First-principles data

At the r²SCAN level, YCl3 (P63/m) shows a density of 3.34 g/cm³, an energy above competing phases of 19 meV/atom and a cohesive energy of 4.61 eV/atom. Experimentally, YCl3 (C2/m) has a density of 2.67 g/cm³ and a cohesive energy of 4.64 eV per atom (heats of formation).

At the r²SCAN level, cubic NiPt₆Be (Fm3̄m) shows a net magnetic moment of 0.19 μB per atom.

According to r²SCAN, rhombohedral NaRuO₃ (R3̄c) has a largest atomic moment of 1.29 μB, a magnetisation of 0.00 T and a lead of parallel spins over the best other order of -171.1 meV per magnetic atom.

According to HSE, rhombohedral NaDyS₂ (R3̄m) (remark: 4f levels left out) has a theoretical band gap of 3.07 eV.

At the r²SCAN level, MgIn2SiP4 (Pmn21) shows a net magnetic moment of 0.00 μB per atom.

According to PBEsol against the same mixture, orthorhombic Ta₄MnB₅ (Cmcm) (compare: mixture) has an energy in PBEsol above the mixture of its competing phases of 37 meV per atom.

At the r²SCAN level, trigonal Cd₂Ti₄N₃ (P3̄m1) shows a volume of 12.7 Å³ per atom.

At the r2SCAN+U level, tetragonal Cs₂CoAuF₆ (I4/mmm) shows a volume of 18.3 Å³ per atom.

According to r2SCAN+rVV10, tetragonal Ba₄SnS₅ (I4) has a formation energy of -2.04 eV per atom.

At the r²SCAN level, orthorhombic ScCoH₃ (Cmcm) shows a formation energy of -0.49 eV per atom.

According to r²SCAN, hexagonal Gd₇Pd₃ (P6₃mc) has a volume of 27.7 Å³ per atom. Experiment gives it a volume of 27.07 Å³/atom (diffraction).

At the r²SCAN level, CaRh2SiB (Cmcm) shows a formation energy of -0.72 eV per atom.

According to r2SCAN+U, triclinic MnP₄O₁₁ (P1̄) (remark: the magnetic order is undecided) has a largest atomic moment of 4.27 μB, a magnetisation of 0.00 T and a lead of parallel spins over the best other order of 0.0 meV per magnetic atom.

At the r²SCAN level, CsYHgTe3 (Cmcm) shows a density of 5.84 g/cm³, an energy above competing phases of -21 meV/atom and a cohesive energy of 3.21 eV/atom.

According to r2SCAN+U, monoclinic Al₂CrBO₆ (P2₁) has a net magnetic moment of 0.00 μB per atom.

According to r²SCAN, hexagonal EuAlO(BO₃) (P6̄) has a largest atomic moment of 6.76 μB, a magnetisation of 1.03 T and a lead of parallel spins over the best other order of 1 meV per magnetic atom.

At the r²SCAN level, hexagonal molybdenum mononitride (P6₃/mmc) shows a density of 9.10 g/cm³, a cohesive energy of 5.67 eV/atom and a states at Fermi level of 0.54 per eV per atom. Experiment gives MoN (hexagonal) a density of 9.2 g/cm³ (298 K).

According to r²SCAN, rhombohedral BaMg₂Cd₆ (R3̄m) has a density of 6.28 g/cm³, an energy above competing phases of 45 meV/atom, a cohesive energy of 1.51 eV/atom and a states at Fermi level of 0.40 per eV per atom.

According to r2SCAN+U, wolframite-type FeVO4 (P2/c) has a volume of 9.9 Å³ per atom. Experimentally, FeVO4 (Cmcm) has a volume of 11.86 Å³/atom (diffraction).

At the r2SCAN+rVV10 level, Ca2BeWN4 (C2) shows a density of 5.28 g/cm³, an energy above competing phases of 5 meV/atom and a cohesive energy of 5.61 eV/atom.

At the HSE level, perovskite dysprosium orthogallate (remark: 4f levels left out) shows a theoretical least direct gap of 5.79 eV.

According to r2SCAN+U, monoclinic Cs₂MnMoF₆ (P2/c) has a formation energy of -2.72 eV per atom.

According to PBE0, tetragonal Ba₃Br₂F₄ (I4/mmm) has a net magnetic moment of 0.00 μB per atom.

At the r²SCAN level, tetragonal Fe₂RhPt₄Cu (P4mm) shows a theoretical band gap of 0.00 eV.

At the r²SCAN level, orthorhombic Cs₂AuAlAs₂ (Ibam) shows a formation energy of -0.63 eV per atom.

According to r2SCAN+D4, triclinic AuAsF₈ (P1̄) has a lattice energy of 154.6 kJ/mol.

At the GGA-PBE level, Li2SO4·H2O (P21) shows a net magnetic moment of 0.00 μB per atom.

According to r2SCANh, triclinic V₂F₉ (P1) has a theoretical band gap of 0.91 eV.

At the HSE level, NaTaS2 (P63/mmc) shows a theoretical least direct gap of 1.92 eV.

According to r²SCAN, Fe5InO9 (P321) has a formation energy of -1.67 eV per atom.

At the r²SCAN level, trigonal Cs₄Ni₂Co₂O₉ (P3̄m1) shows a net magnetic moment of 0.00 μB per atom.

At the GGA-PBE level, hexagonal TmMg₃ (P6₃/mmc) shows a shear modulus of 12 GPa and a Young's modulus of 33 GPa.